First-principles data

compound, symmetry, case, functional, remark, result, expt.
GaPOS₃, "P1, #1", "+2.4% strain along [001], no Poisson relaxation", PBEsol, without LO-TO splitting, highest phonon wavenumber at q = 0 (without LO–TO splitting) 952 cm-1, -
WO3, Pbcn, -1% uniaxial strain along [100], HSE06, -, calculated VBM–CBM gap 2.69 eV, "unstrained WO3 (phase not stated): band gap = 2.8 eV (indirect, approximate)"
TaRuRh₂, "P4/mmm, #123", -, HSE06, -, "elastic stiffness coefficient c13 197.4 GPa; elastic stiffness coefficient c33 507.1 GPa; elastic stiffness coefficient c44 216.9 GPa; ν_H 0.253; speed of sound (longitudinal, polycrystalline) 6.174 km s⁻¹; S-wave velocity of the polycrystalline material 3.553 km s⁻¹", -
BaSr₃Mg₂As₂P₂, "Cm, #8", -, mBEEF, -, heat of formation -1.19 eV atom⁻¹, -
Pb₃O₄, "Pbam, #55", under biaxial strain of -0.75% in the (100) plane, M06-SX, -, calculated VBM–CBM gap 2.16 eV, "unstrained Pb3O4 (red lead, P42/mbc): band gap = 2.25 eV"
GaBP₂, "P-4m2, #115", under biaxial strain of +2.4% in the (110) plane, LDA, -, E_strain 12.28 meV/atom; mean in-plane stress (negative in compression) 5.228 GPa, -
Hf₂ZrRh, "P4/mmm, #123", "ε_[110] = -0.8%, uniaxial", r2SCAN+SOC, -, cell volume per atom 19.7 Å³/atom, -
LaMnGe, "P4/nmm, #129", -, TM, -, calculated VBM–CBM gap 0.00 eV, -
HfTiSe₂Te₂, "Pm, #6", -, PBEsol+DMFT, -, maximum dynamically screened moment of a d shell in the paramagnetic state 0.107 μB; instantaneous d-shell moment (maximum over sites) 1.502 μB; quasiparticle mass renormalization 1.121, -
MgHgO₂, "R-3m, #166", "ε_[1-100] = +2%, uniaxial", SCAN+rVV10, -, cell volume per atom 13.3 Å³/atom, -
AsSeCl, "P3m1, #156", at a pressure of 2 GPa, HSE06+D3, -, calculated E_g^dir 1.651 eV, -
WMo₃Se₈, "P-6m2, #187", "ε_[11-20] = +1.5%, uniaxial", r2SCAN+D3(BJ), -, cell volume per atom 20.7 Å³/atom, -
Al₅P₃Bi₂, "R3m, #160", -, PET-OMat-S (machine-learned potential), without LO-TO splitting, highest phonon wavenumber at q = 0 (without LO–TO splitting) 419 cm-1, -
C40 CrSi₂, -, under biaxial strain of -1.5% in the (0001) plane, revM11, -, calculated VBM–CBM gap 6.16 eV, unstrained CrSi2 (P6222): band gap = 0.35 eV
SrCoO₆I, "P312, #149", -, HSE06, -, cell volume per atom 13.1 Å³/atom, -
ScAgCd₂, "Fm-3m, #225", -, LDA, -, calculated VBM–CBM gap 0.00 eV, -